First-principles data

Q: What does PBE give for MgO7Zn6 in Cm (+1.5% biaxial strain in the (001) plane)?
A: The conduction-band effective mass is 0.16 m_0.

Q: What does SevenNet-0 (machine-learned potential) give for Ge3Si2Sn in Imm2 (+2.4% biaxial strain in the (001) plane)?
A: The elastic strain energy is 5.574 meV per atom and the mean in-plane stress σ∥ (positive = tensile) is 1.495 GPa.

Q: What does HSE06@PBE give for Al5GaN6 in P31m (-3% uniaxial strain along [0001])?
A: The computed smallest direct gap is 5.088 eV.

Task: estimate the r2SCAN+rVV10 result for ordered In0.5Ga0.5P in P3m1.
Answer: incompressibility 77 GPa

Experimentally, Pd (Fm-3m) has a C44 of 71.6 GPa (fcc), a Poisson's ratio of 0.38, a longitudinal speed of sound of 4.68 km/s, a transverse speed of sound of 1900 m/s (fcc) and a Debye temperature of 274 K (compiled low-temperature limit).
Task: estimate the LDA result for fcc palladium.
Answer: elastic modulus C44 90.80 GPa, VRH Poisson's ratio 0.378, longitudinal sound speed in the polycrystalline material 5.004 km/s, transverse wave speed cT in a polycrystalline solid 2.214 km/s and θD^el 307.2 K

Q: What does PBE give for TiWO5 in Pmn21 (+1.6% biaxial strain in the (001) plane)?
A: The longest O–neighbour distance in the first coordination sphere is 2.028 angstrom and the (001) out-of-plane strain is -1.253 %.

Q: What does MACE-MPA-0 (machine-learned potential) give for Ni4GeSi3 in Pm?
A: The incompressibility is 157 GPa.

Task: estimate the WC result for C2HfSi in P63mc (at 10 GPa).
Answer: computed E_gap 0.91 eV

As measured, KNb4O5F (P4/mmm) has a volume of 13.15 Å³/atom (diffraction).
Task: estimate the PBEsol result for KNb4O5F in P4/mmm.
Answer: volume per atom 13.0 Å³/atom

Experiment gives Al0.5Ga1.5O3 (alloy, monoclinic beta, C2/m) a band gap of 5.15 eV (film, XPS energy loss onset).
Q: What does HSE06@PBE give for Ga3AlO6 in Cm (-2.25% biaxial strain in the (010) plane, other dimensions held)?
A: The computed E_gap is 4.94 eV.

Q: What does PBE give for Ag3Ni3Sn2 in R3m?
A: The lattice parameter a is 4.470 angstrom, the c-axis length is 22.43 angstrom, the crystal density is 9.462 g/cm³ and the average distance from each atom to its closest neighbor is 2.681 angstrom.

Q: What does Stillinger-Weber (force field) give for an ultrathin sheet of SSeW (+3% uniaxial strain in its plane, at right angles to a shortest lattice vector)?
A: The elastic strain energy is 10.02 meV per atom and the uniaxial stress (tension positive) is 3.554 N/m.

Q: What does PBE give for L12 AuAg3 in Pm-3m?
A: The crystal density is 12.14 g/cm³, the average distance from each atom to its closest neighbor is 2.930 angstrom, the lattice parameter a is 4.144 angstrom and the average Au-site bond length (12 nearest neighbors) is 2.930 angstrom.

Task: estimate the PET-OMat-S (machine-learned potential) result for FeGa2Se4 in I-42m.
Answer: volume per atom 24.9 Å³/atom

Task: estimate the SevenNet-l3i5+D3(BJ) (machine-learned potential) result for ordered CuGa0.5Al0.5O2 in P-3m1.
Answer: minimum optical phonon frequency ω_min at the Γ point (imaginary modes negative) 57.96 1/cm

Q: What does WC give for VH (vanadium monohydride) in Fm-3m (on the lattice of CoH)?
A: The electronic density of states near the Fermi level (within about 0.2 eV) is 0.680 states/eV per atom and the average vF is 3.699 10⁵ m/s.

Task: estimate the PBE0@PBE result for GeO8Zr3 in Immm.
Answer: computed E_gap 4.61 eV

Task: estimate the PBE result for spinel ZnIn2O4 in Fd-3m (+2% uniaxial strain along [111]).
Answer: volume per atom 13.4 Å³/atom

Task: estimate the rigid-ion Morse (force field) result for ordered Sn0.25Si0.75O2 in C2 (remark: without LO-TO splitting).
Answer: maximum zone-center phonon frequency (no LO-TO splitting) 1057 1/cm

Task: estimate the PBEsol result for Ba2SnTiO6 in Fm-3m (+2% uniaxial strain along [001]).
Answer: computed E_gap 2.76 eV

Q: What does HSE06@PBE give for an ultrathin sheet of ZrNCl (zirconium nitride chloride) (+1.2% biaxial strain in its plane)?
A: The electron affinity (EA) is 4.15 eV.

Q: What does LDA give for GaInO6Zn3 in R3m?
A: The directionally averaged hole effective mass (harmonic mean) is 1.011 m_0.

Experimentally, unstrained LaAs (Fm-3m) has a volume of 28.72 Å³/atom (diffraction).
Task: estimate the PBE result for rock-salt lanthanum arsenide in Fm-3m (+4.5% biaxial strain in the (001) plane).
Answer: volume per atom 32.0 Å³/atom

Task: estimate the GFN1-xTB (tight binding) result for ordered Sn0.2Ge0.1Si0.7 in R3m (+3% biaxial strain in the (0001) plane, other dimensions held).
Answer: elastic strain energy 17.87 meV per atom and mean in-plane stress σ∥ (positive = tensile) 3.681 GPa